First-principles data

Measurements on Zr2Co (I4/mcm) find a volume of 18.62 Å³/atom (diffraction). MACE-MPA-0 (a learned potential that was trained on PBE), at its own relaxed structure and not DFT's gives Zr2Co (I4/mcm) an atomic volume of 18 Å³/atom.